First-principles data

1. HgFe2Se4 (space group No. 227): r²SCAN+rVV10 volume 22.8 Å³ per atom
2. (C4H8O2)(Cl2) (space group No. 12): r2SCAN volume 10.7 Å³ per atom
3. BaPd2Pb2 (space group No. 139): r2SCAN volume 27.2 Å³ per atom
4. Li2FeI4 (space group No. 111): r2SCAN volume 35.7 Å³ per atom
5. K2PdBr2Cl2 (space group No. 5): r2SCAN volume 31.1 Å³ per atom
6. NaInS2 (space group No. 141): PBE volume 21.7 Å³ per atom; vs observed: NaInS2 (R-3m): volume 20.76 Å³/atom (diffraction)
7. MgCr2VO6 (space group No. 146): PBE volume 9.9 Å³ per atom
8. NaLuW2O8 (space group No. 15): HSE06 volume 18.3 Å³ per atom
9. Cs2Ag2TiTe4 (space group No. 21): r²SCAN+rVV10 volume 35.2 Å³ per atom
10. Cr2MnB4 (space group No. 71): PBEsol volume 7.8 Å³ per atom
11. GeS2 (space group No. 137): PBE volume 26.8 Å³ per atom; vs observed: GeS2 (I-42d): volume 22.88 Å³/atom (diffraction)
12. MnCl2·2H2O (space group No. 12): r²SCAN+rVV10 volume 12.5 Å³ per atom; vs observed: volume 13.22 Å³/atom (diffraction)
13. YAgSn (space group No. 186): r2SCAN volume 23.8 Å³ per atom
14. LaAuSn (space group No. 186): r2SCAN volume 27.6 Å³ per atom
15. Ra2PbFeO6 (space group No. 99): r2SCAN volume 14.9 Å³ per atom
16. Li3GaSn2 (space group I41/amd): r2SCAN volume 18.9 Å³ per atom
17. Li8GeO6 (space group No. 185): r2SCAN volume 9.2 Å³ per atom; vs observed: volume 9.37 Å³/atom (diffraction)
18. Rb2PdI3Br (space group No. 38): r²SCAN+rVV10 volume 41.6 Å³ per atom
19. SrLaAlO4 (space group No. 107): r²SCAN+U volume 12.7 Å³ per atom
20. La2MgAg2 (space group No. 71): r2SCAN volume 27.1 Å³ per atom
21. Cr2MoN4 (space group No. 227): r2SCAN volume 10.4 Å³ per atom
22. YCuTeSe (space group P3m1): r2SCAN volume 25.9 Å³ per atom
23. TaNb2Os4Ir (space group Pm): r2SCAN volume 15.6 Å³ per atom
24. Fe3Sn2F13 (space group P-1): PBE volume 16.2 Å³ per atom